Computed values

Formula, Symmetry, Case, experimental value, Functional, Remark, Result
tantalum iron sulfide (Ta₄FeS₈), "F4̄3m, No. 216", -, -, PET-OMat-S (machine-learned potential), -, isotropic shear modulus μ (Hill approximation) 23.64 GPa; Hill-averaged Young's modulus 64.67 GPa; elastic tensor component C11 101.8 GPa; elastic tensor component C12 71.56 GPa; elastic tensor component C44 31.88 GPa; ν (Hill average) 0.368
ZrSiTe, "P4/nmm, No. 129", -, -, PBE+D3(BJ), -, isotropic shear modulus μ (Hill approximation) 60.60 GPa; Hill-averaged Young's modulus 144.5 GPa; elastic tensor component C11 202.2 GPa; elastic tensor component C12 50.24 GPa; elastic tensor component C13 55.69 GPa; elastic tensor component C33 70.68 GPa
Ta-W compound TaW₃, "Ama2, No. 40", -, -, PET-MAD-S 1.6 (machine-learned potential), -, isotropic shear modulus μ (Hill approximation) 112.2 GPa; Hill-averaged Young's modulus 288.8 GPa; ν (Hill average) 0.288; longitudinal wave velocity of the polycrystalline aggregate 4.540 km/s; aggregate shear-wave velocity V_S 2.479 km/s; θ_D from the mean sound velocity 322.3 K
lead tin selenide (Pb₃SnSe₄), "P4/mmm, No. 123", -, -, GGA-PBE, doubtful, isotropic shear modulus μ (Hill approximation) 25.01 GPa; Hill-averaged Young's modulus 63.60 GPa; elastic tensor component C11 78.95 GPa; elastic tensor component C12 50.62 GPa; elastic tensor component C13 11.16 GPa; elastic tensor component C33 113.6 GPa
cubic BaTiO₃, "Pm3̄m, No. 221", "under a pressure of 4 GPa, starting symmetry I4/mcm", "BaTiO3 (cubic, Pm-3m) at ambient pressure: Young's modulus 120 GPa (ceramic, above Tc), C11 214 GPa, C12 140 GPa, C44 108 GPa (single crystal, paraelectric phase); BaTiO3 (tetragonal, P4mm) at ambient pressure: shear modulus 67 GPa (polycrystal, 293 K)", rigid-ion Morse (force field), -, isotropic shear modulus μ (Hill approximation) 95.12 GPa; Hill-averaged Young's modulus 242.9 GPa; elastic tensor component C11 255.5 GPa; elastic tensor component C12 144.4 GPa; elastic tensor component C44 136.4 GPa; enthalpy difference with respect to the Pm3̄m structure 0.00 meV per atom
ordered InP₀.₅Sb₀.₅, "P4̄m2, No. 115", -, -, LDA, -, isotropic shear modulus μ (Hill approximation) 26.22 GPa; Hill-averaged Young's modulus 68.21 GPa; elastic tensor component C11 98.15 GPa; elastic tensor component C12 28.65 GPa; elastic tensor component C13 44.69 GPa; elastic tensor component C33 81.07 GPa
scandium indium yttrium nitride (Sc₂InYN₄), "Cmmm, No. 65", -, -, SevenNet-0 (machine-learned potential), -, isotropic shear modulus μ (Hill approximation) 78.93 GPa; Hill-averaged Young's modulus 206.4 GPa
cadmium mercury zinc selenide (CdHg₃Zn₂Se₆), "P3m1, No. 156", -, -, Stillinger-Weber (force field), -, isotropic shear modulus μ (Hill approximation) 22.82 GPa; Hill-averaged Young's modulus 60.38 GPa; elastic tensor component C11 96.35 GPa; elastic tensor component C12 43.79 GPa; elastic tensor component C13 36.66 GPa; elastic tensor component C33 86.08 GPa
La-Pd-Ga compound LaPdGa₂, "Cmmm, No. 65", -, -, MACE-MPA-0 (machine-learned potential), -, isotropic shear modulus μ (Hill approximation) 32.02 GPa; Hill-averaged Young's modulus 83.49 GPa
Ti-Ta-Co compound Ti₃TaCo₁₂, "R3̄m, No. 166", -, -, EAM (force field), -, isotropic shear modulus μ (Hill approximation) 61.81 GPa; Hill-averaged Young's modulus 165.1 GPa; elastic tensor component C11 274.5 GPa; elastic tensor component C12 124.5 GPa; elastic tensor component C13 103.2 GPa; elastic tensor component C33 293.8 GPa
Ni-Zn compound Ni₃Zn₄, "C2/m, No. 12", -, -, MACE-MPA-0 (machine-learned potential), -, isotropic shear modulus μ (Hill approximation) 17.01 GPa; Hill-averaged Young's modulus 47.04 GPa; ν (Hill average) 0.383; longitudinal wave velocity of the polycrystalline aggregate 3.549 km/s; aggregate shear-wave velocity V_S 1.545 km/s; θ_D from the mean sound velocity 212.7 K
Ni-Cu-Sn compound Ni₃Cu₃Sn₂, "Pm, No. 6", -, -, PET-OMat-S (machine-learned potential), -, isotropic shear modulus μ (Hill approximation) 44.51 GPa; Hill-averaged Young's modulus 120.5 GPa; ν (Hill average) 0.353; longitudinal wave velocity of the polycrystalline aggregate 4.606 km/s; aggregate shear-wave velocity V_S 2.195 km/s; θ_D from the mean sound velocity 308.1 K
HfZr₂SiO₈, "I4̄2m, No. 121", -, -, PET-OMat-S (machine-learned potential), -, isotropic shear modulus μ (Hill approximation) 48.30 GPa; Hill-averaged Young's modulus 134.7 GPa; elastic tensor component C11 334.9 GPa; elastic tensor component C12 221.3 GPa; elastic tensor component C13 123.7 GPa; elastic tensor component C33 323.1 GPa
ScAlBi2, R3m, -, -, PET-OMat-S (machine-learned potential), -, isotropic shear modulus μ (Hill approximation) 6.39 GPa; Hill-averaged Young's modulus 18.07 GPa; elastic tensor component C11 46.73 GPa; elastic tensor component C12 24.82 GPa; elastic tensor component C13 27.98 GPa; elastic tensor component C33 66.95 GPa
titanium tantalum silicide (TiTaSi₂), "Pmm2, No. 25", -, -, MACE-MPA-0 (machine-learned potential), -, isotropic shear modulus μ (Hill approximation) 46.78 GPa; Hill-averaged Young's modulus 123.6 GPa; ν (Hill average) 0.321; longitudinal wave velocity of the polycrystalline aggregate 4.768 km/s; aggregate shear-wave velocity V_S 2.449 km/s; θ_D from the mean sound velocity 329.9 K
lead titanium oxide (PbTiO₃), "Pm3̄m, No. 221", P = 5 GPa, "PbTiO3 (P4mm) at ambient pressure: Young's modulus 81 GPa (298 K); PbTiO3 (cubic paraelectric, Pm-3m) at ambient pressure: C11 234 GPa (783 K), C44 62 GPa (783 K); PbTiO3 (phase not stated) at ambient pressure: Poisson's ratio 0.2 (approximate, ceramic with PbTiO3 main phase)", SevenNet-l3i5 (machine-learned potential), -, isotropic shear modulus μ (Hill approximation) 93.74 GPa; Hill-averaged Young's modulus 242.2 GPa; elastic tensor component C11 322.9 GPa; elastic tensor component C12 129.3 GPa; elastic tensor component C44 91.77 GPa; ν (Hill average) 0.292
Ga₃PAsSb, "P3m1, No. 156", -, -, GGA-PBE, doubtful, isotropic shear modulus μ (Hill approximation) 36.83 GPa; Hill-averaged Young's modulus 90.94 GPa; elastic tensor component C11 110.5 GPa; elastic tensor component C12 33.05 GPa; elastic tensor component C13 25.91 GPa; elastic tensor component C33 123.1 GPa
W-Mo compound WMo₂, "Fmmm, No. 69", -, -, PET-MAD-S 1.6 (machine-learned potential), -, isotropic shear modulus μ (Hill approximation) 107.1 GPa; Hill-averaged Young's modulus 271.3 GPa; ν (Hill average) 0.266; longitudinal wave velocity of the polycrystalline aggregate 5.066 km/s; aggregate shear-wave velocity V_S 2.860 km/s; θ_D from the mean sound velocity 376.8 K
YSc2N3, P2/m, -, -, SevenNet-l3i5 (machine-learned potential), -, isotropic shear modulus μ (Hill approximation) 121.5 GPa; Hill-averaged Young's modulus 297.7 GPa; ν (Hill average) 0.226; longitudinal wave velocity of the polycrystalline aggregate 8.439 km/s; aggregate shear-wave velocity V_S 5.023 km/s; θ_D from the mean sound velocity 709.7 K
potassium tantalum vanadium oxide (K₂TaVO₆), "Fm3̄m, No. 225", -, -, PET-OMAD-S (machine-learned potential), -, isotropic shear modulus μ (Hill approximation) 120.2 GPa; Hill-averaged Young's modulus 296.7 GPa; elastic tensor component C11 375.5 GPa; elastic tensor component C12 91.82 GPa; elastic tensor component C44 107.5 GPa; ν (Hill average) 0.235
zirconium platinum silicide (ZrPtSi), "F4̄3m, No. 216", -, -, PET-OMat-S+D3(BJ) (machine-learned potential), -, isotropic shear modulus μ (Hill approximation) 65.57 GPa; Hill-averaged Young's modulus 173.0 GPa; elastic tensor component C11 234.4 GPa; elastic tensor component C12 122.2 GPa; elastic tensor component C44 72.77 GPa; ν (Hill average) 0.319
L12 Ni₃Si, -, -, Young's modulus 139.3 GPa, MACE-MPA-0 (machine-learned potential), -, isotropic shear modulus μ (Hill approximation) 96.77 GPa; Hill-averaged Young's modulus 251.7 GPa; elastic tensor component C11 292.1 GPa; elastic tensor component C12 169.1 GPa; elastic tensor component C44 131.2 GPa; ν (Hill average) 0.300
lead tin selenide (Pb₂SnSe₃), "P3̄m1, No. 164", in the Pb₂SnS₃ lattice, -, SevenNet-0 (machine-learned potential), -, isotropic shear modulus μ (Hill approximation) 21.20 GPa; Hill-averaged Young's modulus 57.85 GPa; elastic tensor component C11 100.2 GPa; elastic tensor component C12 46.17 GPa; elastic tensor component C13 66.18 GPa; elastic tensor component C33 82.13 GPa
zinc-blende CuCl, F-43m, started as R3m, "shear modulus 8.9 GPa, Young's modulus 24.8 GPa, Poisson's ratio 0.396 (zincblende, Hill average from single-crystal stiffnesses, ultrasonic pulse), transverse speed of sound 1.456 km/s (zincblende, Hill average from single-crystal stiffnesses, ultrasonic pulse)", GGA-PBEsol, -, isotropic shear modulus μ (Hill approximation) 9.61 GPa; Hill-averaged Young's modulus 27.42 GPa; E − E_WZ -0.65 meV per atom; ν (Hill average) 0.427; aggregate shear-wave velocity V_S 1.473 km/s
ordered InP₀.₈As₀.₂, "I4̄, No. 82", -, -, GFN1-xTB (tight binding), -, isotropic shear modulus μ (Hill approximation) 23.19 GPa; Hill-averaged Young's modulus 62.13 GPa; elastic tensor component C11 90.36 GPa; elastic tensor component C12 48.76 GPa; elastic tensor component C13 54.19 GPa; elastic tensor component C33 85.75 GPa
Zn4SSe2Te, Pm, -, -, Stillinger-Weber (force field), -, isotropic shear modulus μ (Hill approximation) 33.58 GPa; Hill-averaged Young's modulus 88.30 GPa
gold oxide (Au₂O₃), "Fdd2, No. 43", -, -, GGA-PBE, -, isotropic shear modulus μ (Hill approximation) 40.15 GPa; Hill-averaged Young's modulus 103.7 GPa; ν (Hill average) 0.292; longitudinal wave velocity of the polycrystalline aggregate 3.599 km/s; aggregate shear-wave velocity V_S 1.952 km/s; θ_D from the mean sound velocity 269.5 K
Co-Pt-Ni compound CoPt₃Ni₂, "P2/m, No. 10", -, -, PET-OMat-S (machine-learned potential), -, isotropic shear modulus μ (Hill approximation) 89.54 GPa; Hill-averaged Young's modulus 232.8 GPa; ν (Hill average) 0.300; longitudinal wave velocity of the polycrystalline aggregate 4.458 km/s; aggregate shear-wave velocity V_S 2.382 km/s; θ_D from the mean sound velocity 333.9 K
cubic BaZrO₃, "Pm3̄m, No. 221", starting from the P4mm structure, "shear modulus 97.2 GPa (polycrystal, 96% dense, 298 K), Young's modulus 243 GPa", rigid-ion Morse (force field), -, isotropic shear modulus μ (Hill approximation) 104.3 GPa; Hill-averaged Young's modulus 262.3 GPa; elastic tensor component C11 375.9 GPa; elastic tensor component C12 82.81 GPa; elastic tensor component C44 82.80 GPa; relative energy vs. the Pm3̄m polymorph 0.00 meV per atom
K2NiF4-type Sr₂HfO₄, -, P = 4 GPa, -, PET-OMAD-S (machine-learned potential), -, isotropic shear modulus μ (Hill approximation) 80.08 GPa; Hill-averaged Young's modulus 203.3 GPa; elastic tensor component C11 312.0 GPa; elastic tensor component C12 53.44 GPa; elastic tensor component C13 80.56 GPa; elastic tensor component C33 268.9 GPa
ZrTi3CrN5, I4mm, -, -, MACE-MPA-0 (machine-learned potential), -, isotropic shear modulus μ (Hill approximation) 124.2 GPa; Hill-averaged Young's modulus 318.4 GPa; elastic tensor component C11 423.1 GPa; elastic tensor component C12 197.4 GPa; elastic tensor component C13 126.7 GPa; elastic tensor component C33 445.6 GPa
ZrGeO4, Pmn21, -, -, MACE-MPA-0+D3(BJ) (machine-learned potential), -, isotropic shear modulus μ (Hill approximation) 90.54 GPa; Hill-averaged Young's modulus 236.1 GPa; ν (Hill average) 0.304; longitudinal wave velocity of the polycrystalline aggregate 7.596 km/s; aggregate shear-wave velocity V_S 4.032 km/s; θ_D from the mean sound velocity 597.4 K